Simulation summary

Crystal, Space group, measured, Theory, Result
BaLaBiMnO6, P-1, -, r2SCAN+U, formation energy -2.49 eV atom⁻¹
Ta2CoB2, Immm, -, r²SCAN, crystallographic density Dx 13.47 g/cm3; decomposition energy ΔEd (compound minus competing phases) 31 meV atom⁻¹; cohesive energy of the solid 7.30 eV atom⁻¹; DOS at EF 0.50 per eV per atom
chalcopyrite silver indium telluride, -, "formation enthalpy = -115.1 kJ/mol (powder, 298 K, solid-state EMF at 420-489 K)", HSEsol, formation energy -0.38 eV atom⁻¹
Cs2ThUO6, Fm-3m, -, HSE06, computed minimum direct energy gap 3.65 eV